First-principles data

1. Al7Mn2 (space group C2/m): r2SCAN meta-GGA volume 14 Å³ per atom
2. Hg7Se5Te2 (space group R3m), -0.75% biaxial strain in the (0001) plane: r2SCAN meta-GGA volume 31 Å³ per atom
3. Ni3InSnS2 (space group R-3m), +0.75% biaxial strain in the (0001) plane: HISS volume 16 Å³ per atom
4. HfBe2 (space group #191), +0.75% [11-20] uniaxial strain: DFT (PBEsol) volume 13 Å³ per atom
5. BiAlO3 (space group Pcca): SevenNet-l3i5 (machine-learned potential) volume 14 Å³ per atom
6. Pb4CdS5 (space group #139): PET-OMAD-S (machine-learned potential) volume 25 Å³ per atom
7. MnGe4 (space group Fmmm): MACE-MPA-0 (machine-learned potential) volume 17 Å³ per atom
8. C5H10N2O7P2 (space group #2): rVV10 volume 9 Å³ per atom [experimental value: volume = 9.14 Å³/atom (298 K, diffraction)]
9. 4H-germanium (space group #194): PET-MAD-S 1.6 (machine-learned potential) volume 23 Å³ per atom [experimental value: Ge (Fd-3m): volume = 22.63 Å³/atom (diffraction)]
10. SrCd5 (space group F-43m): HISS volume 26 Å³ per atom
11. PdNi3B2 (space group Fmm2), -1% uniaxial strain along [100]: DFT (PBEsol) volume 9 Å³ per atom
12. Ag2FeSc6 (space group #38): r²SCAN-L volume 21 Å³ per atom
13. Ru2As3P (space group #6), -1.2% isotropic strain within the (001) plane: HSE06 hybrid DFT volume 16 Å³ per atom
14. AuNiAg2 (space group #123), at p = 3 GPa: DFT (PBEsol) volume 15 Å³ per atom
15. magnesium arsenide (space group #12): SOGGA11 volume 22 Å³ per atom [experimental value: Mg3As2 (Pn-3m): volume = 22.70 Å³/atom (diffraction)]
16. BiCsSSe (space group #160), +1.6% isotropic strain within the (0001) plane: HSE06 hybrid DFT volume 33 Å³ per atom
17. InB3NP3 (space group #6), at p = 9 GPa: PET-OMat-S (machine-learned potential) volume 12 Å³ per atom
18. MgZrPd2 (space group Fm-3m): EAM (force field) volume 18 Å³ per atom
19. zinc telluride (space group #216): MS-B86bl volume 29 Å³ per atom [experimental value: volume = 28.22 Å³/atom (diffraction)]
20. Pd2NiLa3Mg3 (space group #189), +2% isotropic strain within the (10-10) plane: DFT (PBEsol) volume 23 Å³ per atom
21. Si4H8N2S2 (space group #15): r²SCAN+rVV10 volume 14 Å³ per atom
22. CuLi2PS4 (space group #121): MACE-MPA-0 (machine-learned potential) volume 19 Å³ per atom
23. CdCaBaSb2 (space group #36), +2% [100] uniaxial strain: DFT (PBEsol) volume 32 Å³ per atom
24. Fe2RhMn3Ni2 (space group R3m): PET-OMat-S (machine-learned potential) volume 11 Å³ per atom